We ran r²SCAN on tetragonal In3AsSb2 [I-4m2, No. 119] and found that its E_f is -0.27 eV/atom.
We ran PBE on orthorhombic CuPt3 [Pmmm, No. 47] (under uniaxial strain of -1.2% in the [001] direction) and found that its longest center-to-vertex distance in the Pt coordination polyhedron is 2.774 Å.
When cubic cesium hexaiodostannate [Fm-3m, No. 225] (+0.75% biaxial strain parallel to (001)) is calculated with PBEsol, the elastic strain energy is 0.149 meV/atom and the average in-plane normal stress (+ tensile, − compressive) is 0.086 GPa.
We ran PBE on a sheet of AsCl3 and found that its CBM depth below vacuum is 4.34 eV.
When monoclinic Ge4SSe2Te [Pm, No. 6] is calculated with rev-vdW-DF2 (remark: doubtful), the electron band mass is 0.21 m_0.
When rhombohedral CdTi [R-3m, No. 166] is calculated with r²SCAN, the crystal density is 7.072 g/cm³, the nearest-neighbor distance averaged over all atoms is 2.939 Å, the cell parameter a is 2.939 Å, the cell length c is 15.09 Å and the shortest Cd nearest-neighbor distance is 2.939 Å.
We ran PBE on orthorhombic BaSi6N8 [Imm2, No. 44] (-1% biaxial strain parallel to (100)) and found that its directionally averaged hole effective mass (harmonic mean) is 1.860 m_0, its elastic strain energy is 2.837 meV/atom and its average in-plane normal stress (+ tensile, − compressive) is -3.616 GPa.
When cubic cadmium sulphide [F-43m, No. 216] is calculated with PET-OMat-S (machine-learned potential), the V/N is 26.1 Å^3/atom. When CdS (F-43m) is measured, the volume is 24.81 Å³/atom (diffraction).